ZnCo₃Y₄ (Pmm2, No. 25), +1% biaxial strain in the (010) plane | DFT (PBEsol) | magnetic moment: 0.1 Bohr magnetons per atom
RuTiSrBaO₆ (F4̄3m, No. 216) | DFT (PBEsol) | volume: 12 Å^3/atom
sphalerite-type cadmium selenide, +2.25% uniaxial strain along [111] | hybrid DFT (HSE06) | volume: 29 Å^3/atom; vs measured: unstrained CdSe (P63mc): volume 28.05 Å³/atom (diffraction)
C₂H₄N₄ (P2₁/c, No. 14), at 1.5 GPa | r2SCAN+D3(BJ) | lowest Γ-point phonon frequency excluding acoustic modes (imaginary reported as negative): 37.37 1/cm
Al₂CoSO₈ (Cmmm, No. 65) | HSE12s | magnetic moment: 0.1 Bohr magnetons per atom
Ge₃SnC₄ (Pm, No. 6) | DFT (r2SCAN) | formation energy from the elements: 0.9 eV/atom
Sn₂Ti₂S₇Se (P3m1, No. 156) | PET-OMAD-S+D3(BJ) (machine-learned potential) | Voigt–Reuss–Hill shear modulus: 30.46 GPa | VRH-averaged elastic modulus E: 75.78 GPa | elastic stiffness coefficient c11: 137.3 GPa | elastic stiffness coefficient c12: 34.94 GPa | elastic stiffness coefficient c13: 20.11 GPa | elastic stiffness coefficient c33: 59.42 GPa
CaMg5Se6 (C2/m) | HSEsol | electron effective mass m*: 0.34 m₀
TaHfTeSSe₂ (Pm, No. 6), -1.2% biaxial strain in the (001) plane | HSE12 | D(E) averaged from about 0.4 eV below to about 0.4 eV above E_F: 0.324 states/eV per atom
NiCo₂Fe₃ (C2/m, No. 12), at 9 GPa | DFT (PBEsol) | a-axis length: 12.12 Å | unit-cell edge length b: 2.428 Å | cell length c: 4.215 Å | density: 9.278 g/cm^3 | mean nearest-neighbor separation: 2.413 Å | avg. NN distance at the Co site (12 neighbors): 2.438 Å
ilmenite-type zinc metasilicate, -1% biaxial strain in the (10-10) plane | HSE12 | calculated direct band gap: 6.823 eV
InAl3STe5 (Cm) | rVV10 | volume: 31 Å^3/atom
Hg₆S₂SeTe₃ (C2/m, No. 12), on the lattice of Pb6S2SeTe3 | DFT (PBEsol) | D(E) averaged from about 0.4 eV below to about 0.4 eV above E_F: 0.564 states/eV per atom
ScTaPt4Ga2 (P-6m2) | MACE-MPA-0 (machine-learned potential) | volume: 17 Å^3/atom
GaAlTe₂ (Cm, No. 8), +1.5% biaxial strain in the (001) plane | GLLB-SC (remark: doubtful) | electron effective mass m*: 0.31 m₀
Cs5CuAs2 (R-3m) | MACE-MPA-0 (machine-learned potential) | lowest Γ-point phonon frequency excluding acoustic modes (imaginary reported as negative): 19.86 1/cm
Ga₂ZnRh₂La₃ (Imm2, No. 44) | hybrid DFT (HSE06) | D(E) averaged from about 0.4 eV below to about 0.4 eV above E_F: 0.609 states/eV per atom
ReMo₃S₆Te₂ (Imm2, No. 44), +1.5% biaxial strain in the (010) plane, other dimensions held | r2SCAN+D3(BJ) | mean nearest-neighbor separation: 2.462 Å | shortest center-to-vertex distance in the Re coordination polyhedron: 2.410 Å | distance from Re to its farthest first-shell neighbor: 2.410 Å
SiGe3N4O2 (P1), +1.5% biaxial strain in the (001) plane | DFT (r2SCAN) | electron effective mass m*: 0.37 m₀
SnCs₂Cl₅Br (I4mm, No. 107), on the lattice of Cs2GeCl5Br | DFT (PBEsol) (remark: doubtful) | directional harmonic mean hole mass ⟨1/m_h*⟩⁻¹: 1.174 m₀
AgCuPt₂Mn₄ (C222, No. 21), +3% biaxial strain in the (001) plane | DFT (PBEsol) | magnetic moment: 0.0 Bohr magnetons per atom
C2P2Te3 (Pnma) | r2SCAN0 | calculated direct band gap: 1.274 eV
MgAg2GeSe4 (Ama2) | DFT (r2SCAN) | lowest photon energy hν with α ≥ 10 μm⁻¹: 1.670 eV | optical reflectivity at a wavelength of 589 nm: 23.49 % | n(589 nm): 2.734 | extinction coefficient at 589 nm: 0.593 | n(193 nm): 2.434 | extinction coefficient at 193 nm: 1.785
SrCaS2O8 (R-3), +0.8% uniaxial strain along [0001] | HSE12 | calculated band gap E_g: 8.6 eV